Simulation summary

Compound, Symmetry, System, experiment, Functional, Calculated energy band gap [eV]
orthorhombic Pb2SnSe2Te(100), "Imm2, #44", film thickness 4.4 Å, -, DFT-PBEsol, 0.95
CdHgZnTe3, -, "film, in (010) orientation,, t_film ≈ 9 Å, surface ∥ parent {100}_tet, Se replacing the outermost Te", -, RPBE, 0.89
monoclinic CrPd3Co2O6(010), "C2/m, #12", film thickness 12.8 Å, -, DFT (LDA), 0.00
gold, -, "film, in (111) orientation,, around 9 angstroms thick, outermost gold swapped out for iron", -, DFT-PBEsol, 0.00
tetragonal RbNaH2, "P4/mmm, #123", -, -, LDA (VWN), 1.76
TiC2O6, C222, -, -, DFT-HSE06, 4.32
orthorhombic InAl2PAs2(100), "Imm2, #44", film thickness 4.1 Å, -, PBE+D3(BJ), 1.94
tetragonal Sr2GaSbO6, "I4/m, #87", -, "band gap = 3.83 eV (B-site ordered tetragonal double perovskite, powder, 300 K, diffuse reflectance)", PBE0, 3.96